We ran DFT-r2SCAN on Co6PtNi5 (Immm) and found that its a is 3.489 Å, its b is 7.308 Å, its lattice parameter c is 10.47 Å, its calculated density is 10.48 g cm⁻³ and its average nearest-neighbour interatomic distance is 2.443 Å. We ran DFT-r2SCAN on Sc3Cu4 (I4/mmm) ((001) plane strained biaxially by -0.8%) and found that its a is 3.266 Å, its lattice parameter c is 21.20 Å, its calculated density is 5.712 g cm⁻³, its average nearest-neighbour interatomic distance is 2.662 Å, its minimum first-shell distance around Sc is 2.703 Å and its maximum first-shell bond length around scandium is 2.749 Å. When Ba6Bi3N2 (I4/mmm) (-1% uniaxial strain along [110]) is calculated with DFT-r2SCAN, the a is 5.355 Å, the lattice parameter c is 28.82 Å, the calculated density is 5.944 g cm⁻³, the average nearest-neighbour interatomic distance is 2.913 Å, the minimum first-shell distance around Bi is 3.644 Å and the maximum first-shell bond length around bismuth is 4.283 Å. When PdV2Te6 (C2/m) is calculated with r2SCAN+D3(BJ), the a is 13.92 Å, the b is 3.662 Å, the lattice parameter c is 8.887 Å, the calculated density is 7.325 g cm⁻³, the average nearest-neighbour interatomic distance is 2.660 Å and the angle between the a and c axes of the conventional cell is 102.8 °. When a free-standing 2D crystal of In3Ga3Se4Te2 is calculated with DFT-r2SCAN, the a is 3.994 Å, the b is 20.79 Å, the average nearest-neighbour interatomic distance is 2.569 Å and the thickness between the outermost atoms is 5.613 Å. We ran DFT-HSE06 on CdHg2ZnTe4 (I-4) ((001) plane strained biaxially by -1.6%) and found that its a is 6.350 Å, its lattice parameter c is 13.18 Å, its calculated density is 6.810 g cm⁻³, its average nearest-neighbour interatomic distance is 2.724 Å, its minimum first-shell distance around Cd is 2.824 Å and its maximum first-shell bond length around cadmium is 2.824 Å. Experimentally, TiCo2Al (Fm-3m) has a = 5.847 Å. We ran DFT-r2SCAN on Heusler TiCo2Al and found that its a is 5.799 Å, its calculated density is 6.563 g cm⁻³ and its average nearest-neighbour interatomic distance is 2.511 Å. We ran DFT-r2SCAN on Ti3SbO2 (P-3m1) (pressure: 6 GPa) and found that its a is 3.048 Å, its lattice parameter c is 9.273 Å, its calculated density is 6.619 g cm⁻³, its average nearest-neighbour interatomic distance is 2.241 Å, its minimum first-shell distance around O is 2.097 Å and its maximum first-shell bond length around oxygen is 2.136 Å. We ran DFT-r2SCAN on LaNa2BiS4 (P-1) (-2% uniaxial strain along [001]) and found that its a is 8.223 Å, its b is 8.272 Å, its lattice parameter c is 8.992 Å, its calculated density is 4.454 g cm⁻³, its average nearest-neighbour interatomic distance is 2.844 Å and its minimum first-shell distance around Na is 2.845 Å. Experimentally, unstrained MgBi2O6 (trirutile, P42/mnm) has a = 4.826, c = 9.719 Å (X-ray diffraction). We ran DFT-r2SCAN on MgBi2O6 (P42/mnm) (+2% biaxial strain in the (001) plane) and found that its a is 4.943 Å, its lattice parameter c is 9.658 Å, its calculated density is 7.575 g cm⁻³, its average nearest-neighbour interatomic distance is 2.098 Å, its minimum first-shell distance around Bi is 2.101 Å and its maximum first-shell bond length around bismuth is 2.147 Å. We ran r2SCAN+D3(BJ) on C18H10F2N2O4 (P-1) (at 1 GPa) and found that its a is 3.877 Å, its b is 8.246 Å, its lattice parameter c is 11.01 Å, its calculated density is 1.757 g cm⁻³, its average nearest-neighbour interatomic distance is 1.173 Å and its relative volume variation is -5.287 %. Experiment gives SbPOCl8 (Pnma) a = 16.42, b = 8.06, c = 8.93 Å (diffraction, on the paper's own axes). When SbPOCl8 (Pnma) (pressure: 1 GPa) is calculated with r2SCAN+D3(BJ), the a is 15.89 Å, the b is 7.806 Å, the lattice parameter c is 8.639 Å, the calculated density is 2.803 g cm⁻³, the average nearest-neighbour interatomic distance is 2.071 Å and the minimum first-shell distance around Sb is 2.152 Å.